Simulation summary

| compound | symmetry | system | experimental value | functional | remark | mean atomic volume [Å3/atom] |
|---|---|---|---|---|---|---|
| Rb4SiO4 | P-1 | -3% uniaxial strain along [100] | - | MACE-MPA-0 (machine-learned potential) | - | 20.6 |
| CoFeGeMo | F-43m, #216 | - | - | MACE-MPA-0 (machine-learned potential) | - | 12.5 |
| orthorhombic perovskite bismuth indate | Pna2_1, #33 | -0.8% uniaxial strain along [010] | unstrained BiInO3 (Pna21): volume 13.99 Å³/atom (diffraction) | PET-OMAD-S (machine-learned potential) | - | 13.9 |
| CuPPt5 | P4/mmm, #123 | +1.2% uniaxial strain along [100] | - | PBEsol | - | 14.6 |
| Ag8Au | I4/mmm, #139 | - | - | GFN1-xTB (tight binding) | - | 19.0 |
| MoN | P63/mmc | +2.4% uniaxial strain along [1-100] | unstrained MoN (P63mc): volume 10.01 Å³/atom (diffraction) | r2SCAN | - | 10.1 |
| CdPb2SnTe4 | R-3m, #166 | - | - | HISS | - | 32.0 |
| Ca3CoO | Pm-3m, #221 | - | - | HSE06 | doubtful | 22.4 |